DFT results

formula; symmetry; method; V/N [Å³/atom]; lab value
Cs1 Mo2 O8 V1; P-3m1; MACE-MPA-0 (machine-learned potential); 20.5; volume 18.45 Å³/atom (diffraction)